DFT results

* orthorhombic KInSb3P [Pnma]: r²SCAN calculated Eg 0.00 eV
* orthorhombic CdVO3 [Cmcm]: r2SCAN+U (remark: the magnetic order is undecided) maximum atomic magnetic moment μ_max 0.73 μB, magnetisation μ0M 0.14 T, FM stabilisation energy against the most favourable competing order 0.0 meV per magnetic atom; vs observed: CdVO3 (Pnma): net moment 0.2 μB/atom (roughly, at 2 K, by SQUID magnetometry, on a polycrystal)
* Cu2O [Fd-3m], temperature: 600, bands: hse06, doping: 21: Boltzmann transport at a constant relaxation time (r2SCAN's bands fitted to HSE06's, with spin-orbit coupling) n-type Seebeck coefficient S (CRTA, n = 10²¹ cm⁻³, T = 600 K) -59 μV K⁻¹, conductivity mass for n-type doping of 10²¹ cm⁻³ at 600 K 1.08 m0, Fermi surface complexity factor at an electron concentration of 10²¹ cm⁻³ and 600 K 0.9, peak thermoelectric power factor (PF) for electrons at 600 K with a constant relaxation time of 10 fs 11.8 μW/(cm K²), best-axis power factor S²σ at optimal electron doping at 600 K for a relaxation time of 10 fs 11.8 μW/(cm K²), ratio of the maximum n-type power factor along the best axis to the worst-axis power factor at the same carrier concentration and 600 K 1.0
* tetragonal ordered Hg0.5Zn0.5Te [I-42d]: phonons at Γ and the response to a field (r2SCAN) static permittivity entered in the AMSET transport calculation 16.4, effective polar phonon energy 14 meV
* Be5Te4Se [Imm2]: r2SCAN+rVV10 bulk modulus B0 64 GPa
* CdSiO3 [I41/a]: r²SCAN calculated density 5.77 g/cm^3, signed distance to the hull of all other phases (positive above) 77 meV per atom, cohesive energy 5.14 eV per atom; vs observed: CdSiO3 (rhombic): density 4.93 g/cm³
* monoclinic V5Se2S6 [C2/m]: r²SCAN net magnetic moment μ 0.69 μ_B/atom
* orthorhombic Hg3TaW2S6 [Pmc21]: r2SCAN+rVV10 calculated density 9.03 g/cm^3, signed distance to the hull of all other phases (positive above) -10 meV per atom, cohesive energy 4.59 eV per atom, density of states at the Fermi energy 0.17 per eV per atom
* tetragonal Na4Ag3Al10Si4 [I4/mmm], pair: Ag Al: PET-MAD, in a cluster expansion on structures that the potential relaxed and DFT didn't (remark: or higher) T for full site disorder (MLIP-based CE) 4000 K
* RuSbAs [Pmn21]: r2SCAN+rVV10 with the gap of HSE06, with independent particles extinction coefficient κ of the film at a wavelength of 365 nm 2.29, film RI at 365 nm 4.92
* orthorhombic Pa2Fe3Co [Pmna]: r²SCAN cell volume per atom 15.3 Å3/atom
* Zn3In [Cmcm]: r2SCAN+rVV10 cell volume per atom 17.3 Å3/atom
* tetragonal Li2MgCdP2 [P-4m2]: TASK calculated difference between the minimum direct gap and the fundamental gap with the TASK functional 0.17 eV
* cubic ZrCuZn2 [Fm-3m]: r²SCAN net magnetic moment μ 0.00 μ_B/atom
* α-AlH3: r²SCAN calculated Eg 2.94 eV; vs observed: optical gap 3.72 eV (powder, UV-vis diffuse reflectance absorption edge)
* Ca9Pd [Cmcm]: r²SCAN width of the transparency window above the lowest plasmon 0.00 eV, energy width of the hyperbolic regime 0.00 eV, chroma C* 11, L* 89, a* value -3, CIELAB yellow-blue coordinate b* 11
* hexagonal CaOs6Si4 [P-6m2]: a learned potential, quasi-harmonic to first order, on a structure that the potential relaxed and DFT didn't αL (directional avg., 300 K, ML potential) 6.1 ×10⁻⁶ K⁻¹, linear thermal expansivity α averaged over 300–1000 K with a machine-learned force field 6.6 ×10⁻⁶ K⁻¹, average Grüneisen parameter at 300 K from a machine-learning potential 1.71, thermal pressure coefficient at 300 K from a machine-learning potential 4.33 MPa/K, a-axis CTE at 300 K (MLIP) 15.6 ×10⁻⁶ K⁻¹, coefficient of thermal expansion in the b direction at 300 K calculated with a machine learning interatomic potential 15.6 ×10⁻⁶ K⁻¹
* monoclinic ScSnS3 [C2/m]: r²SCAN electron effective mass in the lightest direction 0.41 m0, maximum directional electron effective mass 2.14 m0, vertical energy gap from the conduction band edge to the next band up 1.55 eV, minimum interband spacing to the next-higher band over near-edge electron states 1.40 eV, magnitude of the exchange splitting of the conduction band edge 0.00 eV, hole effective mass in the lightest direction 0.39 m0
* Mg2BeTeSe2 [P3m1], temperature: 300: Boltzmann equation in r2SCAN+rVV10 average κL at 300 K (BTE, r2SCAN) 18.99 W/m·K, lowest directional κL at 300 K (r2SCAN+vdW) 14.6 W/m·K, ratio of κL in the most conductive direction to that in the least conductive at 300 K (Boltzmann transport, r²SCAN) 1.44, average phonon broadening relative to mode frequency at 300 K from the BTE with the r2SCAN functional 0.64 %, off-diagonal share of the lattice thermal conductivity at 300 K from r2SCAN Boltzmann transport 0.35 %
* rhombohedral RaSnF6 [R-3]: DD-r2SCANH with spin-orbit coupling calculated Eg 10.87 eV
* rhombohedral Sc2ZrMo2C5 [R3m]: r²SCAN bulk modulus B0 245 GPa
* orthorhombic MgGeN2 [Pna21]: Boltzmann equation in r2SCAN off-diagonal share of the lattice thermal conductivity at 300 K from r2SCAN Boltzmann transport 0.40 %, ratio of κL in the most conductive direction to that in the least conductive at 300 K (Boltzmann transport, r²SCAN) 1.08, lowest directional κL at 300 K (r2SCAN) 62.0 W/m·K, average phonon broadening relative to mode frequency at 300 K from the BTE with the r2SCAN functional 0.41 %, average κL at 300 K (BTE, r2SCAN) 65.40 W/m·K
* monoclinic InSbSe [Pm]: phonons at Γ and the response to a field (r2SCAN+rVV10) static permittivity entered in the AMSET transport calculation 9.8, effective polar phonon energy 21 meV
* orthorhombic Ge2As2Se [Cmc21]: r2SCAN+rVV10 E_form -0.08 eV per atom
* Dy2ScAlO6 [P21/c]: r2SCAN+rVV10 E_form -3.83 eV per atom
* langbeinite-type Tl2Ni2(SO4)3, temperature: 300: r2SCAN+U (remark: without scattering by spins) r2SCAN+U Boltzmann-transport lattice thermal conductivity κl along the highest-κ direction at 300 K 0.85 W/m·K, r2SCAN+U BTE mean phonon thermal conductivity at 300 K neglecting phonon-isotope scattering 0.85 W/m·K, κL along a at 300 K (BTE, r2SCAN+U) 0.85 W/m·K, lattice thermal conductivity along the b axis at 300 K (BTE, r2SCAN+U) 0.85 W/m·K, r²SCAN+U Boltzmann transport lattice thermal conductivity κ_lat along [001] at 300 K 0.85 W/m·K
* cubic Fe3Ni(110) surface [Pm-3n]: r²SCAN specific surface energy 2.43 J/m2
* cubic NbV2(311) surface [Fd-3m]: r2SCAN+rVV10 specific surface energy 2.98 J/m2
* rhombohedral Cu3Ag3Sn4Si6P12 [R3m]: HSE E_form -0.16 eV per atom
* orthorhombic Pt5Si3 [Pbam]: r²SCAN Fermi velocity (RMS average) 5.52 10⁵ m/s, plasma frequency ωp along a 4.10 eV, unscreened plasma frequency along b 3.19 eV, intraband plasma frequency for c-axis polarisation 3.71 eV
* GaSbO4 [I41md], temperature: 300, bands: hse06, carriers: electrons, doping: 19: r2SCAN's bands fitted to HSE06's (with spin-orbit coupling) band-gap energy of the bands employed, from HSE06 with spin-orbit coupling (SOC) 2.84 eV
* tetragonal LiCu2VS4 [P-42m], temperature: 300: r²SCAN c-axis lattice thermal conductivity at 300 K from the Boltzmann transport equation with r2SCAN 3.88 W/m·K